Computed values

With r2SCAN, we obtain for Zr3Ru2CuSn3 in P-62m a heat of formation of -0.48 eV atom⁻¹. With HSE06, we obtain for Ba₂Be₃O₅ in #150 a theoretical bandgap of 4.51 eV. With HSE (33% exact exchange) defect and phase energies in mass action, we obtain for 10^17.65 cm⁻³ P-doped ZnTe from growth at 450 °C and anion share 0.31 a solute supersaturation Δμ of -0.0678 eV. With r2SCAN, we obtain for CeEuRu₆B₄ in #47 a magnetic moment of 0.50 Bohr magnetons per atom. With HSE06, we obtain for Rb2SbCl6 in P4/mmm a cell volume per atom of 32.3 Å^3/atom. When Rb2SbCl6 (Fm-3m) is measured, the volume is 28.96 Å³/atom (293 K, diffraction). Calculations on BeWN₂ in #194 with r2SCAN yield a mass density of 10.98 g/cc and an E_coh of 6.06 eV atom⁻¹. With VASP (PBEsol with hybrid band edges), we obtain for GaAs, doped with 10^16.4 cm⁻³ Zn, grown at 600 °C with anion share 0.38 and 10^−1 bar of hydrogen, annealed at 400 °C a log10 of the hole concentration in cm⁻³ of 16.39 and a solute supersaturation Δμ of -0.986 eV. With r2SCAN, we obtain for BiCd₂O₂(PO₄) in #9 a mass density of 6.70 g/cc, an energy relative to the most stable decomposition products of -22 meV per atom and an E_coh of 4.29 eV atom⁻¹. With HSE06, we obtain for KZnP in #194 a theoretical bandgap of 1.67 eV. Calculations on Te₅O₁₂F₆ in #147 with HSE06+D3 yield a theoretical min. direct gap of 3.64 eV, a mass density of 5.66 g/cc and an energy relative to the most stable decomposition products of 11 meV per atom. With r2SCAN, we obtain for the (103) surface of Hf₄IrTl in #123 a surface energy per unit area of 1.56 J/m2. Calculations on Rh₃PbGe₂ in #14 with PBEsol yield a heat of formation of -0.44 eV atom⁻¹. With r2SCAN, we obtain for LiAcRh₄ in #187 a magnetic moment of 0.00 Bohr magnetons per atom. Calculations on PrFe₂P₂ in #139 (ISPIN = 1) with r2SCAN yield a cell volume per atom of 15.3 Å^3/atom. Calculations on CuI, doped with 10^15 cm⁻³ Se, grown at 200 °C with anion share 0.8 with VASP (PBEsol with hybrid band edges) yield a log10 of the hole concentration in cm⁻³ of 18.71, a log10 of the compensating charge concentration in cm⁻³ of 16.37, a base-10 logarithm of the equilibrium solubility in cm⁻³ of 15.37 and a solute supersaturation Δμ of -0.0173 eV. Calculations on Si: the Si(001) surface with 4 O and 1 H added, structure b82c1b with r2SCAN yield an energy relative to the initial configuration of -7.63 eV. With r2SCAN, we obtain for NaMgH₃ in #167 a heat of formation of -0.30 eV atom⁻¹. Measurements on NaMgH3 (Pnma) find a formation enthalpy of -145 kJ/mol (from hydrogen's equilibrium pressures). Calculations on CdBrCl in I4/m with r2SCAN+rVV10 yield a cell volume per atom of 29.8 Å^3/atom. Calculations on Ba₂TeF₂ in #164 with r2SCAN+rVV10 yield a mass density of 5.14 g/cc, an energy relative to the most stable decomposition products of 101 meV per atom and an E_coh of 5.04 eV atom⁻¹. Calculations on the (0001) surface of rocksaline MgMoN₂ with r2SCAN yield a surface energy per unit area of 2.73 J/m2. Calculations on the (10-14) surface of Th2GaAs in R-3m with RPBE yield an Ea(N₂(g) dissociative adsorption, RPBE) of 0.18 eV. With r2SCAN, we obtain for PdTl2 in P-3m1 a cell volume per atom of 25.4 Å^3/atom. In experiments on PdTl2 (I4/mcm), the volume is 21.58 Å³/atom (diffraction). With PBE, we obtain for Sc₂Be₂I in #187 a magnetic moment of 0.00 Bohr magnetons per atom. Calculations on copper alloyed with 0.11% zirconium (Σ5(100) twist GBs, grain size d = 120 nm) with VASP (PBEsol) with Borisov's relation yield a host-metal activation energy in the covered boundary of 1.24 eV, a solute concentration in the grain interior of 0.051 at%, an E_seg of -0.983 eV and a log₁₀ of the time to failure in hours of 5.86. Calculations on Cs2CuRhF6 in P-3m1 with r2SCAN yield a heat of formation of -2.19 eV atom⁻¹. With HSE06, we obtain for CuGaI₄ in #82 a theoretical bandgap of 2.76 eV. With r2SCAN+rVV10, we obtain for Hg₃O₂F₂ in #199 a cell volume per atom of 15.4 Å^3/atom. With r2SCAN, we obtain for Ga₂Ti₄N₃ in #166 a mass density of 5.71 g/cc, an energy relative to the most stable decomposition products of 46 meV per atom, an E_coh of 5.73 eV atom⁻¹ and a D(EF) of 0.32 per eV per atom. Calculations on BP (3C polytype, 12 µm layer, dopant conc. 2E+15 cm⁻³) with PBE bands corrected to HSE06 with PBE electron-phonon scattering, in an energy-diffusion equation yield a field giving 10⁴ impact ionizations per electron per centimeter of 0.963 MV/cm. Calculations on WS2, doped with 10^20.7 cm⁻³ Ta, grown at 900 °C with anion share 0.8 with VASP (PBEsol with hybrid band edges) yield a log10 of the hole concentration in cm⁻³ of 20.70 and a solute supersaturation Δμ of 0.197 eV. With HSE06, we obtain for KIn3S4 in I422 a theoretical bandgap of 2.38 eV. With r2SCAN+rVV10, we obtain for ThAs2 in Pnma a cell volume per atom of 24.0 Å^3/atom. Experimentally, ThAs2 (P4/nmm) has a volume of 23.86 Å³/atom (diffraction).